Computed values

r2SCAN, quasi-harmonic to first order predicts that Na3Li3Fe2F12 in Ia-3d has a mean linear thermal expansion at 300 K by r2SCAN of 29.0 10⁻⁶/K, a mean Grüneisen parameter at 300 K by r2SCAN of 1.31 and a thermal pressure coefficient at 300 K by r2SCAN of 3.85 MPa/K. r2SCAN+rVV10 predicts that a cubic BaTaO3(210) slab in Pm-3m has a surface energy of 1.58 J/m². r2SCAN+rVV10 predicts that cinnabar-type HgTe has a volume of 31.0 Å³ per atom. Experimentally, HgTe (F-43m) has a volume of 33.50 Å³/atom (diffraction). DFT (r2SCAN) gives cubic CoBe in Pm-3m (no spin) a volume of 8.5 Å³ per atom. Experimentally, CoBe (Pm-3m) has a volume of 8.85 Å³/atom (diffraction). r2SCAN+U predicts that tetragonal TiNbO4 in I41md (gap: HSE06, wavelength: 589, thickness: 500) has a calculated Kane energy of the transition across the least direct gap of 0.01 eV. an optimally tuned hybrid (PBE-based) predicts that monoclinic Ag2ZnSiO4 in Pc has a tuned share of exact exchange at short range of 42.0 % and a spread of the Wannier function that it's tuned on of 0.73 Å². DFT (r2SCAN) predicts that BaLa2O4 in Fd-3m has a formation energy of -3.41 eV per atom. DFT (r2SCAN) gives the (41-1) surface of ZnHf2Zr3Ta2O16 in P-1 an ionization potential of 7.15 eV.